Crystal & Space group & Case & Method & Remark & Result & lab value \\
\hline
Sc$_5$BiSe$_4$ & Immm, No. 71 & - & HSE06 & doubtful: it includes the strain energy of another functional's geometry & formation energy per atom -1.53 eV per atom & - \\
hafnium germanate & Cmmm, No. 65 & - & PBEsol & - & volume 10.9 A^3/atom & HfGeO4 (I41/a): volume 10.34 Å³/atom (diffraction) \\
MgCu$_2$O$_4$ & Imma, No. 74 & N$_\text{O}$ (next to 2 Cu and 2 Mg), N doping level: 6.25% & PBEsol & - & a-axis lattice constant 5.824 Å; lattice constant b 5.862 Å; c lattice constant 8.212 Å; average distance from the dopant site to its 4 nearest neighbors 2.005 Å; lattice volume change on a per-atom basis 0.576 % & - \\
NbWMo & C2/m & - & WC & - & density of states N(E) averaged over approximately E$_F$ ± 0.2 eV 0.498 states/eV per atom & - \\
Y2GaSi2 & P4/mbm & neutral H interstitial, 30-atom cell, from the pure elements & HSE06 & doubtful: it includes the strain energy of another functional's geometry & defect formation energy 0.31 eV & - \\
Ti9In3O2 & P-3m1 & Nb substituting for Ti (13-fold site), 1 in 18 & HSE06 & - & density of states N(E) averaged over approximately E$_F$ ± 0.4 eV 0.520 states/eV per atom & - \\
dicopper oxide & Cmcm, No. 63 & (100) face, slab thickness = 11.0 Å & HSE06 & - & calculated smallest valence-to-conduction band gap at the same k-point 2.292 eV & bulk Cu2O (Pn-3m): band gap 2.2 eV (direct) \\
strontium dithionate & - & Cl$_\text{S}$ in a sheet, Cl doping level: 12.5% & PBEsol & - & E$_{vac}$ − E$_{CBM}$ 5.07 eV & - \\
B4PAs2Sb & Cm & neutral P-on-Sb antisite, 48-atom cell, from the pure elements & HSE06 & doubtful: it includes the strain energy of another functional's geometry & defect formation energy -1.56 eV & - \\
SrLa$_4$Te$_5$ & I4/mmm, No. 139 & - & HSEsol & - & density of states N(E) averaged over approximately E$_F$ ± 0.2 eV 0.485 states/eV per atom & - \\
scheelite-type zirconium orthosilicate & - & Sb$_\text{Zr}$, substitution level 1/4 & r²SCAN & doubtful: the moment doesn't fit the electron count, so bands are partly filled on this k-mesh & total magnetization of the cell 0.876 Bohr magnetons; maximum spin magnetic moment on a single atom 0.222 Bohr magnetons & - \\
Zr$_3$Se & I-4, No. 82 & (110) face, slab thickness = 7.8 Å & LDA & - & work function 3.63 eV & - \\
ordered In$_{0.6}$Al$_{0.4}$Sb & R3m, No. 160 & (11-20) face, slab thickness = 9.0 Å & WC & - & IP 4.62 eV & - \\
lithium aluminum diselenide & I-42d, No. 122 & - & G0W0+BSE & - & refractive index at 589 nm including excitonic effects 2.360 & - \\
ScAuGa & P-62m, No. 189 & - & vdW-DF-C09 & doubtful: it includes the strain energy of another functional's geometry & formation energy per atom -0.77 eV per atom & - \\
ordered Zn$_{0.75}$Hg$_{0.25}$S$_{0.25}$Se$_{0.75}$ & Pm, No. 6 & - & PBEsol & - & volume 23.1 A^3/atom & - \\
Mn$_2$FeB$_2$ & P4/mbm, No. 127 & - & LDA & - & total magnetic moment per atom 0.75 μ_B/atom & - \\
Sc$_4$AgAuHgAl & C2/m, No. 12 & - & PET-MAD-S 1.6 (machine-learned potential) & - & B$_0$ 83 GPa & - \\
Fe$_3$As & P6$_3$/mmc, No. 194 & (10-10) face, slab thickness = 4.3 Å & mBEEF & - & work function 4.39 eV & - \\
Ca$_3$Cu$_2$Zn$_2$P$_4$ & P-3m1, No. 164 & V$_\text{P}$[0] (3-fold site), periodic cell with 33 atoms & r²SCAN+D4 & doubtful & calculated max. energy gap near E$_F$ 0.391 eV & - \\
B11 TiAu & - & Re$_\text{Au}$, substitution level 1/16 & r²SCAN & - & a-axis lattice constant 3.346 Å; c lattice constant 6.019 Å; average distance from the dopant site to its 14 nearest neighbors 3.013 Å; lattice volume change on a per-atom basis 0.095 % & - \\
laitakarite (Bi4Se3) & R-3m & Cl substituting for Se (3-fold site), 1 in 12 & r²SCAN+D3(BJ) & - & a-axis lattice constant 4.312 Å; c lattice constant 40.15 Å; average distance from the dopant site to its 3 nearest neighbors 2.940 Å; lattice volume change on a per-atom basis 0.636 % & - \\
ScAlGe & Cmcm, No. 63 & (010) face, slab thickness = 4.9 Å & r²SCAN & - & surface formation energy 1.28 J m-2 & - \\
cubic antiperovskite Ba$_3$SnO & - & Se$_\text{O}$, substitution level 1/8 & BEEF-vdW & - & calculated electronic gap between occupied and empty levels 0.000 eV & - \\
Hf$_2$ZrNbN$_4$ & R-3m, No. 166 & (11-20) face, slab thickness = 4.7 Å & r²SCAN & - & surface formation energy 2.81 J m-2 & - \\
MgGa$_2$GeO$_6$ & C2/c, No. 15 & - & r²SCAN & - & formation energy per atom -2.09 eV per atom & - \\
TiPd & - & (100) thin film, ~11 Å thick, outermost Pd replaced by Ni & r²SCAN & - & density of states N(E) averaged over approximately E$_F$ ± 0.2 eV 1.121 states/eV per atom & - \\
TiMnSe$_4$ & C2/m, No. 12 & isolated sheet, 2 ML & r²SCAN+rVV10 & - & calculated electronic band gap 0.00 eV & - \\
Sr$_2$Pd$_4$Zn$_3$Al & P-4m2, No. 115 & V$_\text{Zn}$[0] (4-fold site), 30-atom cell, μ$_i$ = μ$_i$(pure element) & r²SCAN & - & defect formation energy 1.27 eV & - \\
Ti$_4$CoGe$_3$ & I4/mcm, No. 140 & (101) face, slab thickness = 6.6 Å & HSE06 & - & calculated electronic band gap 0.00 eV & - \\
chalcopyrite copper aluminum telluride & - & - & HLE17 & - & calculated max. energy gap near E$_F$ 1.815 eV; calculated electronic gap between occupied and empty levels 1.815 eV & band gap 2.06 eV \\
MgPd2Cu & P4/mmm & neutral Cu-on-Pd antisite, 32-atom cell, from the pure elements & PBEsol & - & defect formation energy 0.76 eV & - \\